First-principles data

Task: estimate the PET-OMat-S (machine-learned potential) result for wurtzite MnN.
Answer: formation energy -0.29 eV per atom

Q: What does LDA give for VFe in Pm-3m?
A: The density of states within about 0.2 eV of the Fermi level is 1.456 states/eV per atom, the mean Fermi velocity is 2.626 10⁵ m/s, the spin polarisation near the Fermi level is 57.57 %, the shear modulus (Hill average) is 53.64 GPa, the Young's modulus (Hill average) is 150.7 GPa and the elastic constant C12 is 242.7 GPa.
Experimentally, it has a shear modulus of 65.6 GPa (ultrasonic pulse-echo).

Task: estimate the PBE result for HfSi2O6 in C222 (+3.6% shear strain between [100] and [001]).
Answer: energy relative to the unstrained cell 1.199 meV/atom and shear stress 0.673 GPa

Task: estimate the GFN1-xTB (tight binding) result for B3N2P in P6_3/mmc, hexagonal (remark: doubtful: it relaxed to a cell whose proportions differ from the given one's by over 8%).
Answer: bulk modulus 115 GPa

Task: estimate the PBEsol result for ScNiSb in F-43m, cubic (with the lattice vectors of YNiSb).
Answer: mean distance to the nearest neighbour 2.716 Å and mean distance from the Sc site to its 4 nearest neighbours 2.716 Å

Q: What does r2SCAN give for Rb3BiCl6 in Fm-3m (on the lattice of Cs3BiCl6)?
A: The mean distance to the nearest neighbour is 3.070 Å and the mean distance from the Rb site to its first shell of neighbours is 4.001 Å.

Q: What does PBE give for ordered Hf0.75Zr0.25O2 in P-4m2, tetragonal?
A: The electron effective mass is 1.10 electron masses.

Task: estimate the PW91 result for Li2AuSn in F-43m, cubic.
Answer: volume 17.5 Å³ per atom
Experiment gives Li2AuSn (F-43m) a volume of 16.68 Å³/atom (diffraction).

Q: What does optB88-vdW give for ordered W0.5Mo0.5SeTe in P3m1, trigonal (P = 1 GPa)?
A: The electron effective mass is 0.46 electron masses.

Q: What does rev-vdW-DF2 give for LiCl in I4/mmm, tetragonal?
A: The volume is 20.1 Å³ per atom.
Experimentally, LiCl (Fm-3m) has a volume of 17.00 Å³/atom (diffraction).

Q: What does r2SCAN+rVV10 give for MgZn7S6Se2 in P3m1 (+3% biaxial strain in the (0001) plane)?
A: The hole mass (harmonic mean over directions) is 0.470 m_e.

Q: What does PBE give for La2Ni4GeP3 in P4mm, tetragonal?
A: The largest spin moment on one atom is 0.000 μB.